First-principles data

crystal, symmetry, system, theory, remark, result, observed
AlBNP, "P3m1, no. 156", -, GGA-PBE, -, K_0 162 GPa, -
ZnSiN2, R3m, -, mBJ, -, m_e* 0.29 m0, -
ZrIr4Zn, "F-43m, no. 216", -, SevenNet-l3i5 (machine-learned potential), -, E_f -0.3 eV/atom, -
NaFeF3, "Cmcm, no. 63", spins ferromagnetic, r²SCAN, doubtful: it includes the strain energy of another functional's geometry, E_f -2.6 eV/atom, -
In3GaPAs3, Pm, +2.4% biaxial strain in the (100) plane, r²SCAN, -, computed E_gap 0.2 eV, -
hcp Ni, P63/mmc, -, r²SCAN, -, N(E) within ~0.2 eV of E_F 1.496 states/eV per atom; mean magnitude of the group velocity on the Fermi surface 2.604 10⁵ m/s; spin polarization ratio near the Fermi energy -80.68 %; maximum site-projected spin moment 0.696 μ_B, "Ni (Fm-3m): ordered moment 0.6 μB (for Ni, reduced to saturation at 0 K)"
LaGa3B4O12, "R32, no. 155", on the lattice of LaSc3B4O12, HSE06, -, computed E_gap 4.9 eV, -
HfTi6N7, "C2/m, no. 12", -, r²SCAN, -, E_f -2.0 eV/atom, -
TiMoCN, P3m1, -2.4% biaxial strain in the (10-10) plane, LDA, "doubtful: the k-mesh, or the interpolation on it, may be too coarse", N(E) within ~0.2 eV of E_F 0.353 states/eV per atom, -
BiTaCl8, P2, -, GGA-PBE, -, hole effective mass m_h* harmonically averaged over directions 1.787 m0, -
HgZnSSe, "R3m, no. 160", -, GGA-PBE, -, E_f -0.5 eV/atom, -
Mg3Zn2O5, "R-3m, no. 166", -, GGA-PBE, doubtful: it includes the strain energy of another functional's geometry, E_f -2.3 eV/atom, -